DFT-LDA predicts that a two-dimensional structure of SbNbTe4 (uniaxial strain of +1% in the sheet plane, transverse to the shortest primitive vector) has an electronic density of states near the Fermi level (within about 0.2 eV) of 0.623 states/eV per atom.
r2SCAN meta-GGA gives MnBPO5 (space group P3121) a magnetic moment per atom of 0.2 μB per atom.
DFT (PBEsol) predicts that chalcopyrite magnesium silicon nitride (space group I-42d) (uniaxial [001] strain of -1%) has an average volume per atom of 11 A^3/atom.
DFT (PBEsol) predicts that antiferrodistortive strontium titanate has an average volume per atom of 12 A^3/atom. Experiment gives SrTiO3 (I4/mcm) a volume of 11.84 Å³/atom (diffraction).
rigid-ion Morse (force field) predicts that BST50 (space group Pmm2) ((100) in-plane biaxial strain of +0.5%) (remark: doubtful) has a ΔE vs. the undeformed cell of 0.413 meV atom⁻¹ and an average in-plane stress (tensile positive) of 1.089 GPa.
DFT (PBEsol) gives ZnMgSi2O6 (space group Cm) (uniaxial [010] strain of +1%) a ΔE vs. the undeformed cell of 0.888 meV atom⁻¹ and a uniaxial stress (+ tensile, − compressive) of 2.960 GPa.
PBE+D3(BJ) predicts that HfSnO4 (space group P-3m1) has an a of 3.225 Å, a unit-cell edge length c of 9.197 Å, a crystallographic density Dx of 7.243 g/cc, a mean nearest-neighbor separation of 2.108 Å, a shortest center-to-vertex distance in the Sn coordination polyhedron of 2.118 Å and a longest center-to-vertex distance in the Sn coordination polyhedron of 2.118 Å.
DFT-LDA gives ordered NiGe0.5Si0.5 (space group Pmc21) (+1.5% shear deformation between [001] and [010]) a mean nearest-neighbor separation of 2.273 Å, a shortest center-to-vertex distance in the Si coordination polyhedron of 2.240 Å and a longest center-to-vertex distance in the Si coordination polyhedron of 2.742 Å.